Simulation summary

Formula & Space group & System & Method & Remark & Result & measured \\
\hline
cubic HgRhNiIn & F-43m, no. 216 & on the lattice of MgRhNiIn & HSE06 & - & softest optical mode frequency at q = 0 (negative if unstable) 154.9 cm^-1 & - \\
LuOF & P21/c & - & SevenNet-0 (machine-learned potential) & - & formation enthalpy -3.97 eV/atom & - \\
trigonal Ti2SSe2Te & P3m1, no. 156 & - & rMS-RPBEl & - & DOS near EF (about ±0.2 eV) 0.326 states/eV per atom & - \\
orthorhombic Ag3TaSe2Te2 & Cmm2, no. 35 & - & TASK & - & calculated electronic band gap 1.87 eV & - \\
orthorhombic MgPt2Ni & Cmmm, no. 65 & +2.25% shear strain between [010] and [100] & MACE-MPA-0 (machine-learned potential) & without LO-TO splitting & highest-frequency Γ mode without LO–TO splitting 310 cm^-1 & - \\
In2Ga2AsSb3 & Pmm2 & - & PBEsol & - & elastic Debye temperature θD 228.1 K & - \\
monoclinic Ga3AlP3As & Cm, no. 8 & - & r2SCAN & - & calculated minimum direct energy gap 1.931 eV & - \\
orthorhombic ordered Sn0.25Si0.75O2 & Pmmm, no. 47 & - & MS-B86bl & - & harmonic average of the effective mass of holes over crystal directions 1.421 m0 & - \\
monoclinic Ge3CO8 & C2, no. 5 & - & MS-PBEl & - & electron effective mass 0.67 m0 & - \\
orthorhombic Ge3Al5 & Cmmm, no. 65 & - & PET-OMAD-S (machine-learned potential) & - & bulk elastic modulus 71 GPa & - \\
TaTi2SiC4 & P3m1 & -1.6% uniaxial strain along [0001] & r2SCAN & - & cell parameter a 3.300 Å; length of lattice vector c 10.70 Å; theoretical density 5.803 g/cm3; average nearest-neighbor distance ⟨dNN⟩ 1.975 Å; minimum distance from Si to its nearest neighbors 1.868 Å; largest Si–ligand distance in the first coordination shell 1.998 Å & - \\
CsCdAs & P4/nmm & - & r2SCAN & - & cell parameter a 4.677 Å; length of lattice vector c 8.772 Å; theoretical density 5.542 g/cm3; average nearest-neighbor distance ⟨dNN⟩ 3.088 Å & - \\
trigonal MnHfN2 & P3m1, no. 156 & on the lattice of ZnHfN2 & HSE06 & - & net spin moment 1.25 μB per atom & - \\
rhombohedral GaS & R3m, no. 160 & -1.5% biaxial strain in the (0001) plane & LDA & - & average volume per atom 20.3 Å³ per atom & unstrained GaS (P63/mmc): volume = 21.57 Å³/atom (diffraction) \\
monoclinic K2Li4LaAcAs4 & C2/m, no. 12 & +1% biaxial strain in the (001) plane, other dimensions held & PBEsol & - & E_strain 1.143 meV atom⁻¹; mean in-plane stress σ∥ (positive = tensile) 0.727 GPa & - \\
tetragonal AgLi2PS4 & I-42m, no. 121 & +4.5% shear strain between [100] and [001] & r2SCAN & - & softest optical mode frequency at q = 0 (negative if unstable) 52.69 cm^-1 & - \\
hexagonal RbScO2 & P6_3/mmc, no. 194 & at 1.5 GPa & r2SCAN & - & softest optical mode frequency at q = 0 (negative if unstable) 72.16 cm^-1 & - \\
BaAu3Si & R3m & - & PBEsol & without LO-TO splitting & highest-frequency Γ mode without LO–TO splitting 311 cm^-1 & - \\
tetragonal Ga3AsSb2 & P-4m2, no. 115 & - & OFR2 & - & formation enthalpy -0.23 eV/atom & - \\
rhombohedral Al7N3Sb4 & R3, no. 146 & - & r2SCAN & - & calculated minimum direct energy gap 1.244 eV & - \\
tetragonal MoRuNi2 & I-4m2, no. 119 & - & HSE06 & - & DOS near EF (about ±0.2 eV) 0.516 states/eV per atom; ⟨vF⟩ 4.586 10⁵ m/s; arithmetic mean of the Voigt and Reuss shear moduli 115.1 GPa; isotropic Young's modulus in the Voigt–Reuss–Hill (VRH) scheme 304.0 GPa; stiffness matrix element C11 363.8 GPa; stiffness matrix element C12 235.7 GPa & - \\
tetragonal BaSrCu & I4mm, no. 107 & - & WC & - & DOS near EF (about ±0.2 eV) 1.099 states/eV per atom; ⟨vF⟩ 3.337 10⁵ m/s & - \\
monoclinic ordered Hf0.5Zr0.5S2 & P2/m, no. 10 & - & r²SCAN+D3(BJ) & - & avg. distance from Hf to its 6 NNs 2.542 Å; avg. distance from Zr to its 6 NNs 2.562 Å & - \\
tetragonal TiMoN & P4/nmm, no. 129 & - & PET-MAD-S 1.6 (machine-learned potential) & - & average volume per atom 11.7 Å³ per atom & - \\